Computed values

| Crystal | Space group | System | Method | Remark | Result | experiment |
|---|---|---|---|---|---|---|
| orthorhombic Ir2Sr3O7 | Ccce, #68 | neutral Ir vacancy (V_{Ir}), supercell size: 48 atoms, reference: pure elements | SevenNet-0 (machine-learned potential) | - | formation energy 0.25 eV | - |
| tetragonal VTiBa2O6 | P4/mmm, #123 | - | PET-OMat-S (machine-learned potential) | - | volume 13.0 Å³ per atom | - |
| monoclinic CuCo | C2/m, #12 | - | PBE | - | shortest distance between two atoms 2.448 Å | - |
| rhombohedral Ta2LiNaO6 | R3, #146 | - | PBEsol | - | density 6.758 g/cm³; mean distance to the nearest neighbour 1.981 Å; lattice constant a 5.278 Å; lattice constant c 14.90 Å; mean distance from Ta to its 3 nearest neighbours 1.914 Å | - |
| trigonal WMo3Ti4C4N4 | P3m1, #156 | - | PBE | - | net magnetic moment 0.20 μB per atom | - |
| MoSTe | P63mc | sheet, 2 layers | PBE+D3(BJ) | doubtful | work function 3.28 eV | - |
| ZrTiSi4 | Amm2 | (010) surface, 5.4 Å film | PBEsol | - | density of states within about 0.2 eV of the Fermi level 0.792 states/eV per atom | - |
| β-Sn3N4 | P63/m | (0001) surface, 3.5 Å film | PET-OMat-S (machine-learned potential) | - | surface energy 0.79 J/m² | - |
| cubic CuSr2AsO6 | Fm-3m, #225 | Sn substituting for As (Sn_{As}), 1-in-4 replacement | r²SCAN | - | density of states within about 0.4 eV of the Fermi level 0.445 states/eV per atom | - |
| wurtzite ZnO | P63mc | (10-10) surface, 8.4 Å film | PBE | - | ionization potential 5.77 eV | ionisation energy 7.82 eV ((10-10) face) |
| PtAuSn8 | C222 | - | PET-OMat-S (machine-learned potential) | - | formation energy -0.19 eV per atom | - |
| monoclinic ScLaBr4Cl2 | Pm, #6 | - | PBEsol | - | volume 29.1 Å³ per atom | - |
| monoclinic Zn3MgO4 | Cm, #8 | (010) facet, 8.2 Å thin film | SevenNet-0 (machine-learned potential) | - | surface energy 1.01 J/m² | - |
| monoclinic TiSi2O6 | C2, #5 | N substituting for O (N_{O}) (site 3 of 3), 1-in-24 replacement | r²SCAN | - | calculated widest gap near the Fermi level 2.406 eV; calculated gap between filled and empty levels 1.317 eV | - |
| monoclinic Ga2S2Se | Cc, #9 | (010) facet, 6.6 Å thin film | PBEsol | - | electron affinity 3.97 eV | - |
| cubic NiLuP | F-43m, #216 | (110) facet, 10.2 Å thin film | LDA | doubtful: it includes the strain energy of another functional's geometry | surface energy 1.86 J/m² | - |
| monoclinic AlGaN2 | Cm, #8 | (010) facet, 7.9 Å thin film | PBEsol | doubtful: it includes the strain energy of another functional's geometry | surface energy 2.17 J/m² | - |
| monoclinic AlGa5P6 | Pm, #6 | neutral Ga vacancy (V_{Ga}) (site 4 of 5), calculated in a cell of 24 atoms | PBE | doubtful | net spin moment of the cell 0.110 μB; largest spin moment on one atom 0.023 μB | - |
| monoclinic Ga2In8PNAs8 | C2, #5 | - | PBEsol | - | mean distance from P to its 4 nearest neighbours 2.565 Å; mean distance from N to its 4 nearest neighbours 2.161 Å | - |
| GeSiO4 | C2 | Cl substituting for O (site 5 of 5), 1 in 24 | PBE | doubtful | substitution energy 5.10 eV | - |
| tetragonal NiCoSi4 | P4/mmm, #123 | Fe substituting for Co (Fe_{Co}), 1-in-4 replacement | r²SCAN | doubtful: it includes the strain energy of another functional's geometry | substitution energy 0.74 eV | - |
| Na4Li2MnBrCl7 | Pmm2 | close pair | PBE | - | net spin moment of the cell 10 μB; largest spin moment on one atom 4.374 μB; interaction energy of the pair (negative for attraction) 0.017 eV | - |
| ZnBi | Pbca | (010) surface, 7.9 Å film | r2SCAN+D3(BJ) | doubtful: it includes the strain energy of another functional's geometry | surface energy 0.33 J/m² | - |
| orthorhombic SnCuAg2 | Pmn21, #31 | (100) facet, 6.9 Å thin film | PBEsol | - | density of states within about 0.2 eV of the Fermi level 0.336 states/eV per atom | - |